crystal	symmetry	system	functional	remark	result	experimental value
tetragonal AlGe₂Sb	I4̄2d	-	DFT (PBEsol)	-	frequency of the lowest Γ-point optical mode (negative values denote imaginary frequencies) 56.63 cm⁻¹	-
SrPb5Te6	C2/m	+1.5% biaxial strain in the (010) plane	r2SCAN meta-GGA	-	cell volume per atom 36 Å^3/atom	-
rhombohedral Zr₃CN	R32	-	SevenNet-0 (machine-learned potential)	-	GH 60.32 GPa; VRH-averaged elastic modulus E 162.9 GPa; C11 265.9 GPa; C12 141.8 GPa; C13 144.6 GPa; C33 241.4 GPa	-
hexagonal RbScPH	P6₃mc	-	r2SCAN meta-GGA	-	cell volume per atom 26 Å^3/atom	-
Cu4ZnAl	C2/m	+0.75% biaxial strain in the (100) plane	HSE06 hybrid DFT	-	electronic density of states near the Fermi level (within about 0.2 eV) 0.217 states/eV per atom; E(ε) − E(0) 1.033 meV per atom; average in-plane stress (tensile positive) 1.675 GPa	-
hexagonal Zr₅VC₂N₄	P6̄m2	-	r²SCAN+SOC	-	cell volume per atom 12 Å^3/atom	-
trigonal Sb₂AlNAs₂	P3m1	-	DFT-LDA	-	computed Eg 0.0 eV	-
InHCl	I4/mmm	-	GW (G0W0 from r²SCAN)	-	computed Eg 4.8 eV	-
LaScIn2O6	R-3	-	GW (G0W0 from r²SCAN)	-	computed Eg (direct) 4.587 eV	-
hexagonal muriate of potash	P6₃/mmc	-	DFT-LDA	-	cell volume per atom 35 Å^3/atom	KCl (Fm-3m): volume 30.94 Å³/atom (diffraction)
orthorhombic ZrTiGe₂O₈	Immm	-	PET-OMAD-S (machine-learned potential)	-	GH 106.4 GPa; VRH-averaged elastic modulus E 273.7 GPa; Poisson's ratio (Hill) 0.286; polycrystalline P-wave velocity 8.086 km/s; polycrystalline shear wave velocity 4.426 km/s; Debye characteristic temperature from elastic data 670.9 K	-
1T-manganese diselenide	P3̄m1	-	r²SCAN+rVV10+SOC	-	electronic density of states near the Fermi level (within about 0.2 eV) 0.281 states/eV per atom; max. atomic spin moment ms 3.435 μB; highest atom-resolved orbital moment mL in absolute value 0.024 μB	MnSe2 (pyrite, Pa-3): ordered moment 5 μB (for Mn)
trigonal ZrMoS₂Te₂	P3m1	-	SCAN+rVV10	-	heat of formation -0.8 eV/atom	-
tetragonal anhydrous magnesium sulfate	I4₁/amd	-	DFT (PBEsol)	-	B0 96 GPa	MgSO4 (Cmcm): bulk modulus 64.11 GPa (neutron powder diffraction to 6.4 GPa at room temperature)
tetragonal NbAu₃	P4/nmm	-	MACE-MPA-0 (machine-learned potential)	doubtful: the cell is unstable against strain in DFT	B0 138 GPa	-
rhombohedral CsScC₂S₆	R3̄	-	HSE12s	-	computed Eg (direct) 2.292 eV	-
MgGa2Se4	Cmcm	-	rVV10	doubtful: it includes the strain energy of another functional's geometry	heat of formation -0.5 eV/atom	-
trigonal Be₃Hg₂ZnSe₆	P3m1	using the Be₃Hg₂ZnS₆ cell parameters	rev-vdW-DF2+U	doubtful: the gap is so narrow that the bands may be crossed or inverted	computed Eg (direct) 0.070 eV	-
Mg2ZnO3	Cc	-1.2% biaxial strain in the (001) plane	PET-OMat-S (machine-learned potential)	-	E(ε) − E(0) 2.684 meV per atom; average in-plane stress (tensile positive) -2.955 GPa	-
tetragonal Zn₂SnGeAs₄	I4̄	-	SevenNet-l3i5 (machine-learned potential)	-	frequency of the lowest Γ-point optical mode (negative values denote imaginary frequencies) 60.52 cm⁻¹	-
tetragonal BaLa₂ZnSe₅	I4/mcm	-	DFT (PBEsol)	doubtful	average high-frequency dielectric constant 8.473; orientationally averaged refractive index in the long-wavelength limit 2.911	-
tetragonal RhPd	P4/mmm	-	vdW-DF2	-	cell volume per atom 16 Å^3/atom	-
orthorhombic Hf₂Mo₂CN₂	Imm2	using the Hf₂Nb₂CN₂ cell parameters	DFT (PBEsol)	-	frequency of the lowest Γ-point optical mode (negative values denote imaginary frequencies) 64.18 cm⁻¹	-
tetragonal Fe₃N₂	I4/mmm	+1.5% strain along the [100] axis, no transverse cell relaxation	r2SCAN meta-GGA	not the ground state; doubtful: the cells may be in different spin or electronic states, so their differences needn't come from the stated change	average distance from each atom to its closest neighbor 1.937 Å; shortest Fe nearest-neighbour distance 1.847 Å; longest Fe bond length in the first coordination shell 2.082 Å	-